First-principles data

Q: What does GGA-PBE give for Cu1 Gd3 S5 (Cmc2_1, No. 36)?
A: The atomic volume is 20.9 A^3/atom.

Q: What does r²SCAN give for Al1 Co2 Mg1 Se4 (I-4, No. 82)?
A: The atomic volume is 22.8 A^3/atom.

Q: What does r2SCAN+U+rVV10 give for Rb3Fe2Br2Cl7 (C2/m)?
A: The atomic volume is 26.4 A^3/atom.

Q: What does r2SCAN+U give for Br3 Cr1 Cs1 (C2/c, No. 15)?
A: The atomic volume is 33.2 A^3/atom.
Experimentally, Br3 Cr1 Cs1 (P63mc) has a volume of 32.44 Å³/atom (diffraction).

Task: estimate the GGA-PBE result for Ba1 Si1 (Cmcm, No. 63).
Answer: atomic volume 31.6 A^3/atom
When it is measured, the volume is 30.97 Å³/atom (diffraction).

Task: estimate the r2SCAN+rVV10 result for Cl1 F1 (P2_1/c, No. 14).
Answer: atomic volume 17.7 A^3/atom

Q: What does r²SCAN give for EuGeSbO6 (P312)?
A: The atomic volume is 12.6 A^3/atom.

Task: estimate the r²SCAN result for Co7 Ga2 Ge2 Nb4 (Fmm2, No. 42).
Answer: atomic volume 13.4 A^3/atom

Q: What does r²SCAN give for CdPtCl4 (P-42c)?
A: The atomic volume is 26.5 A^3/atom.

Q: What does r2SCAN+U give for Ca1 Mn1 O5 Sr3 (C2/m, No. 12)?
A: The atomic volume is 15.2 A^3/atom.

Q: What does GGA-PBE give for F4 Li2 Mn1 (Fd-3m, No. 227)?
A: The atomic volume is 11.2 A^3/atom.

Q: What does r²SCAN give for Au1 In3 Pt2 Sc3 (P-62m, No. 189)?
A: The atomic volume is 19.6 A^3/atom.